{"formula": "BaAg2SnSe2S2", "sg": "C2", "xc": "r2SCAN+rVV10 shifted to the HSE06 gap", "refractive index in the long-wavelength limit": 2.56, "high-frequency dielectric constant ε∞": 6.56, "real refractive index (589 nm)": 2.82, "zero-frequency electronic birefringence Δn(0)": 0.180, "birefringence value (Δn) at λ = 589 nm": 0.270, "direct absorption onset at α = 1 μm⁻¹ [eV]": 2.34}
{"formula": "Tl2LaPuS4", "sg": "#10", "xc": "r2SCAN+rVV10", "thallium 6s occupation number per atom": 1.9, "mean energy of the filled thallium 6s states measured from the valence band edge [eV]": -4.69, "thallium 6p occupation number per atom": 0.9, "lanthanum 5d occupation number per atom": 1.7, "lanthanum 4f occupation number per atom": 0.2, "mean energy of the filled lanthanum 4f states measured from the valence band edge [eV]": -2.03}
{"formula": "Ba3Cr2TaO9", "sg": "#40", "xc": "r2SCAN+U", "bulk modulus B [GPa]": 149}
{"formula": "CsTlPuTe3", "sg": "#11", "xc": "r2SCAN+rVV10", "Tl 6s partial density of states at the Fermi level per eV per Tl atom": 0.12, "Tl 6p partial density of states at the Fermi level per eV per Tl atom": 0.052, "Pu 6d partial density of states at the Fermi level per eV per Pu atom": 0.078, "Pu 5f partial density of states at the Fermi level per eV per Pu atom": 1.45, "Te 5s partial density of states at the Fermi level per eV per Te atom": 0.002, "Te 5p partial density of states at the Fermi level per eV per Te atom": 0.17}
{"formula": "C6H16Cl4CoN2", "sg": "C2/c", "xc": "r2SCAN+rVV10", "magnitude of the Co quadrupole coupling constant [MHz]": 19.6, "position of the highest-frequency peak in the cobalt NQR spectrum [MHz]": 4.16}
{"formula": "Ni2GaAl", "sg": "#225", "xc": "r2SCAN meta-GGA", "elastic stiffness C11 [GPa]": 214, "elastic stiffness C12 [GPa]": 161, "elastic stiffness C44 [GPa]": 121}
{"formula": "Li3Tb2YS6", "sg": "#12", "xc": "r2SCAN meta-GGA", "atomic volume [Å³/atom]": 20.5}
{"formula": "C11H12Cl2N6O", "sg": "#2", "xc": "r2SCAN+rVV10", "convex hull distance ΔE_hull [meV atom⁻¹]": 250, "cohesive energy of the solid [eV atom⁻¹]": 4.76, "theoretical density [g/cc]": 1.65}
{"formula": "La2PdCu5", "sg": "#63", "xc": "r2SCAN meta-GGA", "hyperbolic bandwidth [eV]": 0.00, "avg. Im ε_inter for λ from 800 to 2500 nm": 43}
{"formula": "Rb3La2BiTe6", "sg": "#12", "xc": "r2SCAN+rVV10", "formation energy from the elements [eV atom⁻¹]": -1.40}
{"formula": "Fr2YbF4", "sg": "#139", "xc": "r2SCAN meta-GGA", "plasma energy [eV]": 1.37, "√⟨v_F²⟩ [×10⁵ m/s]": 1.56, "product of resistivity and mean free path [×10⁻¹⁶ Ω m²]": 109, "lowest free-carrier plasma energy [eV]": 1.29, "ħω_p (max) [eV]": 1.41, "ρ × λ (best axis) [×10⁻¹⁶ Ω m²]": 95.8}
{"formula": "CuIn5Se8", "sg": "#5", "xc": "r2SCAN+rVV10", "bulk modulus B [GPa]": 36}
{"formula": "BaPtF", "sg": "#166", "xc": "r2SCAN shifted to the HSE06 gap", "computed excess of the optical onset over the energy gap [eV]": 0.79, "direct absorption onset at α = 10 μm⁻¹ [eV]": 1.69, "ideal solar cell efficiency for a 0.5 μm thick absorber with direct absorption only [%]": 11.7}
{"formula": "U2O2Cl5", "sg": "#65", "xc": "r2SCAN+U", "chlorine 3p occupation number per atom": 5.3, "mean energy of the filled chlorine 3p states measured from the valence band edge [eV]": -2.91}
{"formula": "CuTa2O6", "sg": "Pmmm", "xc": "r2SCAN+U", "total magnetic moment per atom [Bohr magnetons per atom]": 0.06}
{"formula": "NpIr2Si2", "sg": "#129", "xc": "r2SCAN meta-GGA", "magnitude of the spin contribution to the neptunium magnetic moment in the presence of SOC [μ_B]": 3.38}
{"formula": "La3CO2", "sg": "#71", "xc": "r2SCAN meta-GGA", "lanthanum 5d occupation number per atom": 1.6, "occupied La 5d band center relative to the Fermi level [eV]": -2.81, "lanthanum 4f occupation number per atom": 0.2, "occupied La 4f band center relative to the Fermi level [eV]": -2.63, "carbon 2p occupation number per atom": 3.1, "occupied C 2p band center relative to the Fermi level [eV]": -1.57}
{"formula": "EuCuAs", "sg": "P63/mmc", "xc": "r2SCAN meta-GGA", "saturation magnetization [T]": 1.29, "spin polarization of the density of states at the Fermi level [%]": 97, "experiment": "saturation moment per atom = 2.347 μB (hexagonal BeZrSi-type, single crystal, in a saturating field, 2 K, magnetometry)"}
{"formula": "FrCdAuS2", "sg": "Cmme", "xc": "r2SCAN+rVV10", "electric field gradient Vzz at Fr [×10²¹ V/m²]": 6.17, "francium electric field gradient (EFG) asymmetry parameter": 0.17, "electric field gradient Vzz at Cd [×10²¹ V/m²]": 5.37, "cadmium electric field gradient (EFG) asymmetry parameter": 0.15, "electric field gradient Vzz at S [×10²¹ V/m²]": 4.34, "sulfur electric field gradient (EFG) asymmetry parameter": 0.45}
{"formula": "Ac2O2(SO4)", "sg": "C2/c", "xc": "r2SCAN meta-GGA", "n-type DOS effective mass [m₀]": 0.46, "effective density of states in the conduction band at 300 K [cm^-3]": 7.8e+18, "CB1–CB2 separation [eV]": 0.45, "hole mass [m₀]": 2.8, "DOS effective mass m*_DOS (holes) [m₀]": 11, "effective valence band density of states (300 K) [cm^-3]": 9.1e+20}
{"formula": "PtGaTe4", "sg": "#12", "xc": "r2SCAN+rVV10", "shortest Pt–Te bond length [Å]": 2.71, "shortest Ga–Te bond length [Å]": 2.79}
{"formula": "Zr5AlSn2", "sg": "I4/mcm", "xc": "r2SCAN meta-GGA", "computed band gap with SOC [eV]": 0.00}
{"formula": "Ba3AgFe2O9", "sg": "P-3m1", "xc": "r2SCAN+U", "electric field gradient Vzz at Ag [×10²¹ V/m²]": -0.77, "silver electric field gradient (EFG) asymmetry parameter": 0.00, "electric field gradient Vzz at Fe [×10²¹ V/m²]": 0.51, "iron electric field gradient (EFG) asymmetry parameter": 0.00}
{"formula": "ScMgPtAg", "sg": "F-43m", "xc": "r2SCAN meta-GGA", "formation energy from the elements [eV atom⁻¹]": -0.72}